Calculated properties

DFT (PBE) run on HfSnSi2O8 (I-4m2, tetragonal), In(Si) (site 1 of 2), x_In = 12.5% (remark: doubtful: the moment doesn't fit the electron count, so bands are partly filled on this k-mesh) finished: calculated widest gap near the Fermi level = 2.436 eV, calculated gap between filled and empty levels = 0.000 eV
LAK run on MgZn3O4 (I-42m, tetragonal), Mg(Zn) (q = 0) (site 1 of 2), 32-atom simulation cell finished: calculated widest gap near the Fermi level = 2.088 eV, calculated gap between filled and empty levels = 2.088 eV; vs measured: MgZn3O4 (alloy, P63mc): band gap 3.83 eV (film, optical absorption)
HSE06 hybrid DFT run on Te2GeO6 (P21/c, monoclinic), Cl(O) (site 2 of 3), 1 of 24 replaced finished: calculated widest gap near the Fermi level = 1.946 eV, calculated gap between filled and empty levels = 1.921 eV, net spin moment of the cell = 1 μB, largest spin moment on one atom = 0.133 μB
PBE0@PBE run on defect chalcopyrite CdGa2Se4 finished: calculated widest gap near the Fermi level = 2.914 eV, calculated gap between filled and empty levels = 2.914 eV; vs measured: band gap 2.43 eV (defect chalcopyrite, 298 K)
HSE06 hybrid DFT run on CdO (Fm-3m, cubic) finished: calculated widest gap near the Fermi level = 0.927 eV, calculated gap between filled and empty levels = 0.927 eV; vs measured: band gap 0.84 eV (100 K, thermoreflectance)
PBEsol0 run on Zn3InAlO6 (R3m) finished: calculated widest gap near the Fermi level = 3.737 eV, calculated gap between filled and empty levels = 3.737 eV
WC run on Sc4InN5 (R-3m) finished: calculated widest gap near the Fermi level = 0.426 eV, calculated gap between filled and empty levels = 0.426 eV
r2SCAN meta-GGA run on CsKH2F4 (I422, tetragonal), K(Cs) (q = 0), (001)-oriented, in-plane biaxial strain of -1.5%, supercell size 32 atoms finished: calculated widest gap near the Fermi level = 7.353 eV, calculated gap between filled and empty levels = 7.353 eV
HSE06@PBE run on cubic spinel Ge2SiN4, Si(Ge) (q = 0), 28-atom simulation cell finished: calculated widest gap near the Fermi level = 2.876 eV, calculated gap between filled and empty levels = 2.876 eV
DFT-LDA run on Mg3Cd3SeTe5 (P3m1, trigonal) finished: calculated widest gap near the Fermi level = 0.566 eV, calculated gap between filled and empty levels = 0.566 eV
HSE06 hybrid DFT run on WMoS4 (P-6m2, hexagonal), P(S) (next to 3 Mo), x_P = 25% finished: calculated widest gap near the Fermi level = 0.397 eV, calculated gap between filled and empty levels = 0.000 eV; vs measured: undoped WMoS4 (alloy, P63/mmc): band gap 1.4 eV (photoluminescence at ambient conditions)
HSE06@PBE run on defect chalcopyrite HgGa2Se4 (I-4), neutral Se-on-Ga antisite (site 2 of 2), 35-atom cell finished: calculated widest gap near the Fermi level = 0.998 eV, calculated gap between filled and empty levels = 0.998 eV, net spin moment of the cell = 1 μB; vs measured: undoped HgGa2Se4 (I-4): band gap 1.95 eV
DFT (PBEsol) run on Ge5SiN8 (F-43m) finished: calculated widest gap near the Fermi level = 1.907 eV, calculated gap between filled and empty levels = 1.907 eV
HSE06 hybrid DFT run on Ga4TeSe3 (P3m1, trigonal) finished: calculated widest gap near the Fermi level = 1.318 eV, calculated gap between filled and empty levels = 1.318 eV
r2SCAN meta-GGA run on YSc2InN4 (I-4m2), neutral Sc-on-Y antisite, 32-atom cell finished: calculated widest gap near the Fermi level = 1.157 eV, calculated gap between filled and empty levels = 1.157 eV
r2SCAN meta-GGA run on YInN2 (R-3m) finished: calculated widest gap near the Fermi level = 2.218 eV, calculated gap between filled and empty levels = 2.218 eV